Simulation summary

compound	symmetry	system	expt.	functional	result
GeSi3O8	C2	-	-	DFT (LDA)	calculated electronic band gap 4.75 eV
Ti3Ta3Ru4Cu2	P-3m1	+1.2% biaxial strain in the (0001) plane	-	DFT-r2SCAN	strain component in the direction normal to (0001) -1.065 %
delta-AuSn	-	-	-	DFT-PBEsol	average DOS within approximately ±0.2 eV of the Fermi level 0.321 states/eV per atom; Fermi-surface average of v<sub>F</sub> 11.43 10⁵ m/s
orthorhombic MnNiF<sub>4</sub> (manganese nickel fluoride)	#65	-2.4% [100] uniaxial strain	-	PET-OMat-S (machine-learned potential)	atomic volume 12.4 Å³/atom
NaNO3	R32	-	NaNO3 (R-3c): volume = 12.28 Å³/atom (diffraction)	PET-MAD-S 1.6 (machine-learned potential)	atomic volume 12.5 Å³/atom
SiSn	P3m1	-	-	PET-OMAD-S (machine-learned potential)	lowest zone-center optical phonon frequency (negative if imaginary) 41.64 cm^-1
orthorhombic MgPb<sub>2</sub>Se<sub>2</sub>Te	#44	+1.5% (010) biaxial strain	-	DFT-PBEsol	E<sub>strain</sub> 5.202 meV per atom; average of the two in-plane principal stresses (tension taken as positive) 1.951 GPa
orthorhombic AlSc<sub>2</sub>N<sub>3</sub> (aluminum scandium nitride)	#71	-	-	DFT-PBE	density 4.147 g/cm³; mean nearest-neighbour distance 2.141 Å; a-axis length 3.085 Å; lattice parameter b 4.466 Å; lattice parameter c 9.237 Å; ⟨d⟩ from the Al site to its 6 NNs 2.149 Å
HfNb2N3	P-3m1	-	-	MACE-MPA-0 (machine-learned potential)	formation energy from the elements -1.26 eV/atom
hexagonal ZnGeN<sub>2</sub>	#187	in the ZnSiN<sub>2</sub> lattice	-	DFT-r2SCAN	average DOS within approximately ±0.2 eV of the Fermi level 0.255 states/eV per atom; Fermi-surface average of v<sub>F</sub> 4.497 10⁵ m/s
Mg3Zn2O5	C2/m	+0.8% biaxial strain in the (001) plane	-	DFT-PBE	atomic volume 9.9 Å³/atom
tetragonal SnZn<sub>3</sub>Te<sub>4</sub> (tin zinc telluride)	#123	under 2 GPa pressure	-	DFT (LDA)	atomic volume 23.6 Å³/atom
tetragonal Sr<sub>2</sub>TiSnO<sub>6</sub> (strontium titanium tin oxide)	#87	+0.5% (001) biaxial strain	-	PET-MAD-S 1.6 (machine-learned potential)	E<sub>strain</sub> 0.584 meV per atom; average of the two in-plane principal stresses (tension taken as positive) 1.484 GPa
monoclinic Ru<sub>2</sub>Pt intermetallic	#15	-	-	revPBE	atomic volume 14.5 Å³/atom
orthorhombic Sb<sub>2</sub>O<sub>3</sub>	#56	(010) plane strained biaxially by +1%, remaining dimensions unchanged	-	DFT-PBEsol	electron effective mass 0.54 m_e
cubic MoCo<sub>2</sub>Al intermetallic	#225	-	-	DFT (LDA)	a-axis length 5.758 Å; density 8.377 g/cm³; mean nearest-neighbour distance 2.493 Å